Heusler SnPd2Dy by SevenNet-l3i5 (machine-learned potential) -> V/N 19.6 A^3/atom; vs experiment: volume 18.97 Å³/atom (diffraction)
SnGeSb4Te8 (space group C2/m), 2D sheet, 1 layer thick by rev-vdW-DF2 -> calculated energy gap 0.55 eV
(100)-oriented Ni2Pt3Co surface (space group C2/m), slab thickness = 12.9 Å by PBEsol+SOC (remark: doubtful: it includes the strain energy of another functional's geometry) -> E_surf 1.95 J/m2
Zr3Co8Ni (space group Cm), neutral Zr vacancy (next to 12 Co and 4 Zr), 36-atom cell by r2SCAN -> average outward displacement of the defect's nearest neighbors -0.050 Å, largest host-atom relaxation distance 0.419 Å
AgGaP2Se6 (space group P-31c) by SCAN -> calculated minimum direct band gap 0.960 eV; vs experiment: AgGaP2Se6 (α, orthorhombic, Pbca): band gap 2.6 eV
PtAu4Ag (space group Cmc21) by r2SCAN -> V/N 17.1 A^3/atom
Cd2HgSSe2 (space group Cmc21), (010) surface, 3.7 Å film by HSE06 -> ⟨d_NN⟩ 2.509 Å, slab thickness between the outermost nuclei 1.954 Å, minimum nearest-neighbour distance 2.463 Å
D019 InTi3 (space group P6_3/mmc) by PBEsol -> calculated energy gap 0.00 eV
(110)-oriented Li2NaSb surface (space group Fm-3m), slab thickness = 7.2 Å by HSE06 -> E_surf 0.57 J/m2
WNiO4 (space group P2/c), Al atom occupying a W lattice site (Al_W), 25% Al doping by PBEsol+DMFT (remark: not the ground state) -> long-time d-shell moment in the paramagnet (maximum over sites) 1.778 μ_B, maximum instantaneous local moment of a d shell 1.848 μ_B
Mo13Nb3 (space group Pm-3m), Ti atom occupying a Mo lattice site (Ti_Mo) (site 3 of 4), 1 in every 26 substituted by HSE06 (remark: doubtful) -> substitution energy E_sub -0.40 eV
MnAsSe4 (space group P-1) by rev-vdW-DF2 -> V/N 21.8 A^3/atom
(11-20)-oriented alpha-Zr2N2S surface, slab thickness = 5.4 Å by TPSS -> calculated energy gap 0.94 eV; vs experiment: Zr2N2S (P63/mmc): optical gap 2.9 eV (film, nanostructure, 99 nm, ellipsometry)
La2Ni2Ga (space group P4/mbm), Au substituting for Ni, 1 in 12 by HSE06 -> substitution energy E_sub -0.78 eV
LaCo2BP (space group I4mm) by PBEsol+DMFT -> long-time d-shell moment in the paramagnet (maximum over sites) 0.127 μ_B, maximum instantaneous local moment of a d shell 1.402 μ_B
Ni2ZrSc (space group Fm-3m) by OFR2 -> density of electronic states g(E) within roughly 0.2 eV on either side of the Fermi level 0.857 states/eV per atom, mean Fermi velocity ⟨v_F⟩ 3.909 10⁵ m/s
(100)-oriented Zn8Ir surface (space group I4/mmm), slab thickness = 16.3 Å by HSE06 -> calculated energy gap 0.00 eV
GeSi13 (space group C2), neutral Si vacancy defect (Vac_Si) (site 5 of 7), 56-atom supercell by HSE06 -> calculated HOMO-LUMO energy gap ΔE_HL 0.000 eV
Na3TeF (space group Pm-3m) by WC -> calculated largest gap near E_F 2.230 eV, calculated HOMO-LUMO energy gap ΔE_HL 2.230 eV
VNbB (space group I4/mmm), neutral Nb vacancy defect (Va_Nb), 30-atom supercell by r2SCAN -> average outward displacement of the defect's nearest neighbors 0.076 Å, largest host-atom relaxation distance 0.078 Å
ScK2CsP2O8 (space group P-3m1), neutral P self-interstitial (P_i), 28-atom supercell by MS0 -> net magnetic moment of the simulation cell (spin only) 1 μ_B, maximum spin magnetic moment on a single atom 0.248 μ_B
TmKS2 (space group R-3m) by HSE12 (remark: doubtful) -> calculated energy gap 3.51 eV
NiRh2Sc (space group P4/mmm), Pt atom occupying a Ni lattice site (Pt_Ni), 1 in every 8 substituted by PBEsol -> substitution energy E_sub -0.90 eV
BiSn5Y8 (space group I-4) by r2SCAN -> a 9.316 Å, unit cell dimension c 9.305 Å